Simulation summary

WN (P63mc), -3.6% biaxial strain in the (0001) plane, other dimensions held by PBE (remark: without LO-TO splitting) -> highest zone-center phonon frequency 797 cm⁻¹
Pb4SSeTe2 (Pm) by rVV10 (remark: without LO-TO splitting) -> highest zone-center phonon frequency 180 cm⁻¹
TiSi2O6 (C222) by rigid-ion Morse (force field) (remark: without LO-TO splitting) -> highest zone-center phonon frequency 1065 cm⁻¹
TaSi2C3 (P3m1) by PET-OMat-S (machine-learned potential) (remark: without LO-TO splitting) -> highest zone-center phonon frequency 831 cm⁻¹
AlIn3As4 (P-43m) by WC (remark: without LO-TO splitting) -> highest zone-center phonon frequency 328 cm⁻¹
CrMnB8 (P2/m) by SevenNet-l3i5 (machine-learned potential) (remark: without LO-TO splitting) -> highest zone-center phonon frequency 918 cm⁻¹
TiSiC2 (P63mc), +2% biaxial strain in the (0001) plane, other dimensions held by PBE (remark: without LO-TO splitting) -> highest zone-center phonon frequency 753 cm⁻¹
TaNbMo2 (P2/m) by PBEsol (remark: without LO-TO splitting) -> highest zone-center phonon frequency 242 cm⁻¹
NbWS2Se2 (P3m1) by GFN1-xTB (tight binding) (remark: without LO-TO splitting) -> highest zone-center phonon frequency 409 cm⁻¹
Sc2SeTe2 (R3m) by LDA (remark: without LO-TO splitting) -> highest zone-center phonon frequency 262 cm⁻¹
Ag5CdSn2 (Pmm2) by PBEsol (remark: without LO-TO splitting) -> highest zone-center phonon frequency 159 cm⁻¹
ZrSnSe4 (P-3m1) by r2SCAN+D3(BJ) (remark: without LO-TO splitting) -> highest zone-center phonon frequency 263 cm⁻¹
Tl3Br2I (P-6m2), [0001] axis strained uniaxially by -0.5% by PBEsol (remark: without LO-TO splitting) -> highest zone-center phonon frequency 111 cm⁻¹
Cr2HfCN2 (I4/mmm) by MACE-MPA-0 (machine-learned potential) (remark: not the ground state; without LO-TO splitting) -> highest zone-center phonon frequency 522 cm⁻¹
In4Al2P3As3 (P3m1) by SevenNet-l3i5 (machine-learned potential) (remark: without LO-TO splitting) -> highest zone-center phonon frequency 392 cm⁻¹
layered perovskite Sr2TiO4 by CHGNet 0.3.0 (machine-learned potential) (remark: without LO-TO splitting) -> highest zone-center phonon frequency 522 cm⁻¹ [experimental value: highest zone-centre phonon 578 cm⁻¹ (powder, Raman)]